At the r²SCAN level, Mg3Zn7F20 (space group P2/m) shows an enthalpy of formation of -2.96 eV atom⁻¹.
According to r²SCAN, the (001) surface of Cu6AgAu5 (space group C2/m) has a work function Φ of 4.90 eV.
At the r²SCAN level, Hf2N2Po (space group Immm) shows an enthalpy of formation of -1.51 eV atom⁻¹.
At the r2SCAN+rVV10 level, InIrTeS3 (space group P3m1) shows a magnetic moment per atom of 0.00 Bohr magnetons per atom.
At the r²SCAN level, Sc2Zr2GeS8 (space group C2/m) shows an enthalpy of formation of -1.65 eV atom⁻¹.
According to r2SCAN+rVV10, LiIr4Al3 (112) (space group I4/mmm) has a work function Φ of 4.42 eV.
At the r²SCAN level, perovskite potassium magnesium trifluoride (space group Pm-3m) (anion: F) shows a hydrolysis energy (forming HF) of 0.74 eV per H₂O.
According to r²SCAN, Hf12O23 (space group P1) has a crystal density of 8.30 g cm⁻³, an energy above the lowest-energy combination of other phases of 71 meV atom⁻¹ and a cohesive energy (E_coh) of 7.73 eV atom⁻¹.
At the r²SCAN level, 6H-BaTcO3 (space group P63/mmc) shows a maximum magnetic moment on an individual atom of 1.46 μB, a magnetization of 0.00 T and an energy of the lowest non-ferromagnetic order relative to the ferromagnetic state of -307 meV per magnetic atom.
According to r²SCAN, the (10-1) surface of Sb3AsS4Br3Cl (space group P1) has a γ_surf of 0.07 J/m².
According to r²SCAN, Sr3GeI2 (space group C2/m) has an enthalpy of formation of -1.36 eV atom⁻¹.
According to r2SCAN+rVV10, rock-salt yttrium antimonide (space group Fm-3m) has an enthalpy of formation of -1.41 eV atom⁻¹. Experimentally, YSb (Fm-3m) has a formation enthalpy of -249.3 kJ/mol (powder, high-temperature direct synthesis calorimetry).
According to r²SCAN, the H interstitial (H(i)) in half-Heusler LiGaSn (remark: in a cell of 12 atoms) has an E_bind (single H interstitial) of -1.27 eV and a ΔV_rel(H_i) of 8.0 Å3.
At the derived from HSE06, and from the study of self-trapping (r2SCAN, with the carrier's self-interaction removed), with any spin-orbit correction level, K2HF (space group R-3m) shows a calculated bandgap with any SOC correction, minus the depth of the hole polaron level of 0.31 eV.
According to r²SCAN, Cs2RbLaF6 (space group P21/c) has a crystal density of 4.18 g cm⁻³ and a cohesive energy (E_coh) of 4.65 eV atom⁻¹.
At the r²SCAN level, Ti6AlGe (space group P-6m2) shows an average energy of a set of vacancies of 2.00 eV.
At the a learned potential, on a structure that the potential relaxed and DFT didn't level, BaSrZr2Nb2Ge2O2 (space group P4/nmm) shows a MLIP-relaxed volume (no DFT relaxation) of 18.71 Å³/atom, a ΔEf with both energy and relaxation from an ML potential instead of DFT of -1.559 eV atom⁻¹ and an energy relative to competing phases from a machine-learning potential, on a geometry optimized with the potential but not with DFT of 105 meV atom⁻¹.
According to r²SCAN, Co3MnSe2S6 (space group R-3) has a crystal density of 5.05 g cm⁻³, an energy above the lowest-energy combination of other phases of 66 meV atom⁻¹, a cohesive energy (E_coh) of 3.80 eV atom⁻¹ and a total density of states (TDOS) at EF of 0.30 per eV per atom.
At the r2SCAN+rVV10, against HSE06's band edges level, the H interstitial (H(i)) in MgAs4 (space group P41212) shows a donor ionization energy ΔED from the conduction band edge of 0.39 eV, an acceptor level above the VBM of 1.05 eV, an ionization energy of the deepest defect level, measured from the nearer band edge of 0.39 eV and an E_f(H_i⁺, EF = E_VBM) of 0.84 eV.
At the r2SCAN+rVV10 level, the (10-1) surface of Li16Zn8Al16Se39 (space group P1) (remark: may be polar) shows a γ_surf of 0.72 J/m².
According to HSE, Ga3PSe3 (space group C2221) has a calculated Eg of 2.12 eV.
At the r²SCAN level, MnFeSi2 (201) (space group P21) shows a work function Φ of 4.72 eV.
At the HSE level, InGeSiSb (space group Cc) shows a calculated Eg of 0.78 eV.
At the HSE level, BiIn(BO3)2 (space group R-3) shows an average volume per atom of 11.7 Å³/atom.
According to r²SCAN, La2YPt2 (space group R-3) has a B0 of 64 GPa.
At the r2SCAN+rVV10 level, CsCu7Sn8 (space group P-3m1) shows a crystal density of 7.38 g cm⁻³, an energy above the lowest-energy combination of other phases of 72 meV atom⁻¹, a cohesive energy (E_coh) of 3.61 eV atom⁻¹ and a total density of states (TDOS) at EF of 0.34 per eV per atom.
According to r2SCAN+rVV10, LaSc2AlN4 (space group Cmcm) has a crystal density of 5.14 g cm⁻³ and a cohesive energy (E_coh) of 6.30 eV atom⁻¹.
According to r²SCAN, SrErPt4 (110) (space group F-43m) has a work function Φ of 3.38 eV.
At the HSE level, ThO(CO3) (space group P-62c) shows a calculated Eg of 6.19 eV.
At the r2SCAN+rVV10 level, Hg2SiTe4 (space group I-4) shows an average volume per atom of 32.0 Å³/atom.
At the HSE level, AcNb3O9 (space group P212121) shows a calculated Eg^dir of 3.65 eV.
According to HSE, kesterite CZTSe (space group I-4) has a calculated Eg^dir of 0.78 eV and a calculated band gap with SOC of 0.70 eV. When Cu2ZnSnSe4 (I-4) is measured, the band gap is 1.0 eV (direct) and the band gap is 1.0 eV (kesterite, approximate value).